Calculated properties

Compound; Symmetry; System; Theory; Remark; Result; measured
tetragonal FeCoNi; I4mm; under biaxial strain of +2% in the (100) plane; LDA; -; theoretical energy gap 0.00 eV; -
NiAs-type MoN; P6_3/mmc; -; r2SCAN; -; "N(E) within ~0.2 eV of E_F 0.451 states/eV per atom; average electron speed at the Fermi level 7.185 10⁵ m/s"; -
SiGe; P-6m2; +1.6% biaxial strain in the (0001) plane; r2SCAN; -; mean atomic volume 21.9 Å³ per atom; -
D023 ZrAl3; -; -; optB88-vdW; -; N(E) within ~0.2 eV of E_F 0.264 states/eV per atom; -
orthorhombic HfSiO4; Pmma; -; SevenNet-l3i5 (machine-learned potential); -; mean atomic volume 23.1 Å³ per atom; HfSiO4 (I41/amd): volume 10.73 Å³/atom (diffraction)
orthorhombic WTi3Si4; Pmm2; -; PBE; -; distance from titanium to the furthest atom in its first coordination sphere 3.011 Å; -
orthorhombic AgCd2CCl; Pmm2; P4mm configuration; PBE; doubtful: it relaxed to a cell whose proportions differ from the given one's by over 8%; mean atomic volume 19.0 Å³ per atom; -
cubic Ba2AgO6I; Fm-3m; -; PBE+D3(BJ); -; mean atomic volume 15.5 Å³ per atom; -
Co2Si; Pnma; no spin; PBE; -; "N(E) within ~0.4 eV of E_F 1.039 states/eV per atom; relative energy (reference: run with ferromagnetic initial moments) 5.01 meV per Co atom"; -
tetragonal AlTaO4; I4_1md; -; LDA; doubtful: it includes the strain energy of another functional's geometry; heat of formation -3.32 eV/atom; -
WTi3Si2Ta2; Pm; -; MACE-MPA-0 (machine-learned potential); -; mean atomic volume 15.8 Å³ per atom; -
rhombohedral MnSe; R-3m; +2% equibiaxial strain in (11-20), other strain components zero; PBEsol; -; theoretical energy gap 0.37 eV; unstrained MnSe (NaCl type, Fm-3m): band gap 2.5 eV